Simulation summary

Calculations on orthorhombic B10Rh14Sr5(0 1 0) surface in Fmmm, no. 69 with r²SCAN yield a work function of 2.96 eV.
With r²SCAN, we obtain for orthorhombic AlNiTa(0 1 0) surface in Amm2, no. 38 a work function of 4.53 eV.
Calculations on orthorhombic Hf2MgN3(1 0 2) surface in Pnma, no. 62 with r²SCAN yield a work function of 2.15 eV.
Calculations on the (20-21) surface of D019 Ti3In in P63/mmc with GGA-PBEsol yield a work function of 4.20 eV.
With r2SCAN+rVV10, we obtain for hexagonal BaPt(10-10) surface in P6_3/mmc, no. 194 a work function of 1.98 eV.
Calculations on the (321) surface of Nb5Ga3 in I4/mcm with r²SCAN yield a work function of 4.13 eV.
Calculations on rock-salt InP(1 1 0) surface with r²SCAN yield a work function of 4.56 eV. Experimentally, InP (F-43m) has a work function of 4.65 eV ((110) face).
With r²SCAN, we obtain for the (331) surface of Sc2IrGa in Fm-3m a work function of 3.67 eV.